Computed values

## monoclinic YRbCs2F6 (C2/c)
DFT-r2SCAN results
enthalpy of formation: -3.55 eV per atom

## rhombohedral TlRbO2 (R-3m)
DFT-r2SCAN results
enthalpy of formation: -1.12 eV per atom

## rhombohedral AlFe5Si2 (R-3m)
DFT-r2SCAN results
enthalpy of formation: -0.20 eV per atom

## tetragonal Rh2SrSb2 (P4/nmm)
DFT-PBEsol results
enthalpy of formation: -0.71 eV per atom

## triclinic VCr2O6 (P-1)
r2SCAN+U results
enthalpy of formation: -2.19 eV per atom

## cubic ScBa2SbO6 (Fm-3m)
DFT-PBE results
enthalpy of formation: -2.65 eV per atom

## monoclinic PdCs2TeO5 (Pm)
DFT-PBE results
enthalpy of formation: -1.19 eV per atom

## Zr10Sb7 (P-31m), no spin
DFT-r2SCAN results
enthalpy of formation: -0.83 eV per atom

## rhombohedral ordered BiSbTe1.5Se1.5 (R3m)
r2SCAN+rVV10 results
enthalpy of formation: -0.29 eV per atom

## rhombohedral P4S3I2 (R3m)
r2SCAN+D4 results
enthalpy of formation: -0.10 eV per atom

## hexagonal Al3Pt2Ho3Si (P-62m)
DFT-PBE results
enthalpy of formation: -0.91 eV per atom

## hexagonal CuLaP (P6_3/mmc)
DFT-r2SCAN results
enthalpy of formation: -1.13 eV per atom

## orthorhombic V2NbFeO8 (Imm2)
r2SCAN+U results
enthalpy of formation: -2.44 eV per atom

## RbKIF2 (I4/mmm)
r2SCAN+rVV10 results
enthalpy of formation: -2.32 eV per atom

## LiCr2O4 (Imma)
DFT-r2SCAN results
enthalpy of formation: -2.24 eV per atom

## tetragonal BeNiMn2 (P4/mmm)
r2SCAN+rVV10 results
enthalpy of formation: -0.18 eV per atom

## monoclinic TaLuO4 (P2/c)
DFT-HSE06 results
enthalpy of formation: -3.35 eV per atom

## orthorhombic InBa2BSe5 (Pmc2_1)
DFT-PBE results
enthalpy of formation: -1.14 eV per atom

## tetragonal LiBF4 (I4_1/a)
r2SCAN0 results
enthalpy of formation: -3.24 eV per atom
measured: LiBF4 (P3121): formation enthalpy -1839 kJ/mol (298 K, reaction calorimetry)

## orthorhombic SnSrO3 (Imma)
r2SCANh results
enthalpy of formation: -2.48 eV per atom

## AgAsTeO6 (Imma)
DFT-r2SCAN results
enthalpy of formation: -0.92 eV per atom

## hexagonal CdAu7 (P-6m2)
DFT-r2SCAN results
enthalpy of formation: -0.07 eV per atom

## schafarzikite (FeSb2O4)
r2SCAN+U results
enthalpy of formation: -1.51 eV per atom

## rhombohedral SnCaN2 (R-3m)
DFT-r2SCAN results
enthalpy of formation: -0.60 eV per atom

## cubic SnAlNb6 (Pm-3)
DFT-r2SCAN results
enthalpy of formation: -0.22 eV per atom

## orthorhombic Pt4BiTe3 (Imm2)
DFT-r2SCAN results
enthalpy of formation: -0.22 eV per atom

## orthorhombic Be2MgN2 (Fddd)
DFT-PBE results
enthalpy of formation: -0.92 eV per atom

## Na3Cu2OsO6 (P-1)
DFT-r2SCAN results
enthalpy of formation: -1.30 eV per atom

## Sr2GaTaO6 (I4/m)
DFT-r2SCAN results
enthalpy of formation: -3.05 eV per atom

## Ta4Ni11 (C2/m)
DFT-PBE results
enthalpy of formation: -0.36 eV per atom

## orthorhombic ordered Ac2Te2.5S0.5 (Pmc2_1)
r2SCAN+rVV10 results
enthalpy of formation: -2.01 eV per atom

## trigonal NbSe2 (P-3m1)
r2SCAN+D4 results
enthalpy of formation: -0.96 eV per atom